Simulation summary

Formula & Symmetry & Functional & Average volume per atom [Å³/atom] & measured \\
\hline
monoclinic MgCa$_4$SrO$_6$ & C2/m & DFT-PBEsol & 13 & - \\
TlInF3 & C2/m & DFT-r2SCAN & 19 & - \\
CaLa4N4 & I4/m & DFT-PBEsol & 20 & - \\
cubic Ga$_2$Hf$_6$N & Fm-3m & DFT-PBEsol & 18 & - \\
triclinic InAl$_7$Pt$_6$Si & P1 & DFT-PBEsol & 16 & - \\
rhombohedral Ru & R-3m & EAM (force field) & 14 & Ru (P63/mmc): volume = 13.55 Å³/atom (diffraction) \\
cubic Al$_2$NiPt & Fm-3m & EAM (force field) & 14 & - \\
K2CdSnS4 & I-42m & DFT-HSE06 & 26 & - \\
monoclinic Zn$_4$La$_4$Si$_3$Ge & C2 & DFT-HSE06 & 23 & - \\
orthorhombic Al$_2$Ni$_3$Y & Cmmm & DFT-r2SCAN & 15 & - \\
orthorhombic W$_3$Cr$_2$V$_3$ & Fmmm & DFT-r2SCAN & 14 & - \\
monoclinic Al$_2$Ru$_3$CoNb$_4$ & C2 & PET-OMat-S (machine-learned potential) & 16 & - \\
AgCu3Au4Sn4 & C2/m & r2SCAN+D3(BJ)-ATM & 18 & - \\
tetragonal AgAuZr$_4$ & P4/mmm & PET-OMAD-S (machine-learned potential) & 21 & - \\
monoclinic ZnMg$_3$O$_4$ & Pm & DFT-PBEsol & 12 & - \\
SnCd3S4 & I-42m & DFT-r2SCAN & 27 & - \\
monoclinic Al$_4$GaInSb$_6$ & Cm & GAM & 32 & - \\
trigonal VMg$_2$I$_6$ & P-31m & PET-OMat-S+D3(BJ) (machine-learned potential) & 32 & - \\
Zr4TiIn3 & I4/mmm & DFT-r2SCAN & 22 & - \\
orthorhombic MoGeSi & Fmm2 & DFT-r2SCAN & 14 & - \\
orthorhombic Os$_6$Ti$_2$TaMg$_3$ & Cmmm & DFT-PBEsol & 15 & - \\
orthorhombic AlYN$_2$ & Pna2$_1$ & DFT-r2SCAN & 14 & - \\
double perovskite PtCoLa$_2$O$_6$ & - & DFT-PBEsol & 12 & - \\
Pb2TiSnO6 & Pmm2 & SevenNet-0 (machine-learned potential) & 14 & - \\
monoclinic ZrHfSe$_2$Te$_2$ & C2/m & rev-vdW-DF2 & 27 & - \\
LiTiPtAl & P4/nmm & DFT-PBEsol & 15 & - \\
tetragonal Mo$_2$GeSi$_3$ & P4mm & DFT-r2SCAN & 14 & - \\
monoclinic PdAg$_2$O$_2$ & C2/m & DFT-PBEsol & 13 & PdAg2O2 (Immm): volume = 13.56 Å³/atom (diffraction) \\
orthorhombic HgCaSrAs$_2$ & Cmc2$_1$ & DFT-HSE06 & 27 & - \\
tetragonal Bi$_2$Mg$_4$N & I4/mmm & PET-OMat-S (machine-learned potential) & 21 & - \\
hexagonal AgLi$_4$Lu & P6/mmm & SOGGA & 19 & - \\
monoclinic InAu$_3$Pd$_3$Sb & Pm & DFT-r2SCAN & 17 & - \\